Calculated properties

AlAs, ε$_{biax}$ = -4.5% in the (110) plane by DFT-r2SCAN => E$_{strain}$ 48.23 meV/atom, mean biaxial stress (tension positive) -7.631 GPa
BiSb$_3$SeTe$_5$ (space group Cm, monoclinic), ε$_{biax}$ = -1.5% in the (100) plane by DFT-HSE06 (remark: doubtful: the step to a band edge, which was taken from another method's bands, may not hold here) => theoretical energy band gap 0.0 eV
PrB$_6$ (space group Pm$\bar{3}$m, cubic) by MACE-MPA-0 (machine-learned potential) => Hill shear modulus 88.99 GPa, Young's modulus (Voigt–Reuss–Hill average) 232.2 GPa, elastic constant C$_{11}$ 402.3 GPa, elastic constant C$_{12}$ 95.76 GPa, elastic constant C$_{44}$ 60.83 GPa, Hill-averaged Poisson ratio 0.304; vs measured: C11 = 471 GPa (single crystal, 200 K, ultrasonic), C44 = 67 GPa (single crystal, 200 K, ultrasonic)
Be$_2$Zn$_3$S$_3$Se$_2$ (space group R3m, rhombohedral) by DFT-r2SCAN => theoretical direct band gap 2.686 eV
VCoSi (space group F$\bar{4}$3m, cubic), +2% uniaxial deformation along [001] by GW (G₀W₀@PBE) => theoretical direct band gap 1.666 eV
AlB2-type MgB$_2$ by revPBE => lowest optical-branch frequency at the BZ center (negative for an imaginary mode) 329.4 cm^-1
Li$_2$AgSb (space group Fm$\bar{3}$m, cubic) by DFT-PBEsol => enthalpy of formation -0.4 eV atom⁻¹
Nb4AsP3 (space group Cc), Cc order with 38% unlike pairs by PET-MAD-S 1.6 (machine-learned potential) => energy per atom referenced to the C2 atomic arrangement -5.197 meV/atom
Ga5P3As2 (space group R3m), +1.2% biaxial strain in the (0001) plane by PET-MAD-S 1.6+D3(BJ) (machine-learned potential) => mean atomic volume 21 Å³ per atom
CuPt-ordered GaAlAs$_2$ (space group R3m, rhombohedral) by PBE0@PBE => theoretical energy band gap 2.2 eV
Cu$_2$NF (space group P$\bar{4}$m2, tetragonal), ε$_{biax}$ = -2.4% in the (001) plane by DFT-PBEsol => D(E) averaged from about 0.2 eV below to about 0.2 eV above E$_F$ 0.318 states/eV per atom, average v$_F$ 3.532 10⁵ m/s
greenockite (CdS), 4 GPa by DFT-PBE (remark: doubtful) => static k value 9; vs measured: CdS (P63mc) at ambient pressure: static permittivity = 9.02 (single crystal, 300 K, component for shear acoustic mode)
VSi$_3$ (space group Pm$\bar{3}$n, cubic) by SevenNet-0 (machine-learned potential) => enthalpy of formation -0.1 eV atom⁻¹
NbCoAl (space group Amm2, orthorhombic), -1% uniaxial deformation along [010] by DFT-PBEsol => D(E) averaged from about 0.4 eV below to about 0.4 eV above E$_F$ 0.947 states/eV per atom, E$_{strain}$ 1.422 meV/atom, longitudinal stress in uniaxial tension (+) or compression (−) -3.155 GPa
HgZn$_4$S$_5$ (space group I$\bar{4}$m2, tetragonal) by MACE-MPA-0 (machine-learned potential) => incompressibility 66 GPa
vacancy-ordered double perovskite Cs$_2$PbCl$_6$, +0.75% uniaxial deformation along [111] by DFT-PBE => mean atomic volume 35 Å³ per atom; vs measured: unstrained Cs2PbCl6 (Fm-3m): volume = 31.38 Å³/atom (diffraction)
Al$_4$SbP$_3$ (space group P$\bar{4}$3m, cubic), at the lattice parameters of Al$_4$AsP$_3$ by DFT-PBEsol => incompressibility 98 GPa
BaCa$_2$Bi$_2$ (space group P$\bar{3}$m1, trigonal) by HSE06@PBE => theoretical direct band gap 1.914 eV
WN$_2$ (space group Fd$\bar{3}$m, cubic), +4.5% uniaxial deformation along [001] by DFT-r2SCAN => theoretical direct band gap 0.771 eV
CaZn$_4$Cu (space group Cmmm, orthorhombic), ε$_{biax}$ = +1.5% in the (001) plane by DFT-PBEsol => D(E) averaged from about 0.2 eV below to about 0.2 eV above E$_F$ 0.441 states/eV per atom, mean biaxial stress (tension positive) 2.074 GPa
Tl$_2$BiSbTe$_4$ (space group C2/m, monoclinic) by PET-OMat-S (machine-learned potential) => mean atomic volume 36 Å³ per atom
NbMoAl10 (space group P312) by PET-OMat-S (machine-learned potential) (remark: without LO-TO splitting) => top zone-centre optical mode 373 cm^-1
Ge2SbInS5 (space group P3m1) by rVV10 => enthalpy of formation -0.5 eV atom⁻¹
MgPb (space group P4/mmm, tetragonal), ε$_{biax}$ = +1.2% in the (001) plane by PBE+D3(BJ) => mean atomic volume 25 Å³ per atom
WMoO$_6$ (space group Fm$\bar{3}$m, cubic) by DFT-r2SCAN => theoretical direct band gap 0.494 eV
Fe2PtNi (space group P2/m), +3% uniaxial strain along [010] by DFT-r2SCAN => D(E) averaged from about 0.2 eV below to about 0.2 eV above E$_F$ 0.850 states/eV per atom, spin polarisation in the vicinity of the Fermi level -66.96 %, maximum spin magnetic moment on a single atom 3.063 μB
AlSbO2Se2 (space group Cmmm) by TPSS => D(E) averaged from about 0.2 eV below to about 0.2 eV above E$_F$ 0.345 states/eV per atom
BaCaTi$_2$O$_6$ (space group Amm2, orthorhombic) by DFT-PBEsol => enthalpy of formation -3.2 eV atom⁻¹
SiSn (space group Fm-3m) by DFT-PBEsol => longitudinal sound speed in the polycrystalline material 4.345 km s⁻¹, shear sound speed (polycrystalline) 2.040 km s⁻¹, Debye temperature Θ$_D$ from the average sound velocity 245.1 K
W$_2$Ta (space group P$\bar{3}$m1, trigonal), at the lattice parameters of W$_2$Mo by PET-OMat-S (machine-learned potential) => lowest optical-branch frequency at the BZ center (negative for an imaginary mode) 150.8 cm^-1
MnBr2, sheet, on the lattice of MnCl2 by PBEsol+U => lowest optical-branch frequency at the BZ center (negative for an imaginary mode) 90.33 cm^-1
AuTe2Cl (space group Cmcm), +0.5% uniaxial strain along [100] by PBE+D3(BJ) (remark: doubtful) => D(E) averaged from about 0.2 eV below to about 0.2 eV above E$_F$ 0.121 states/eV per atom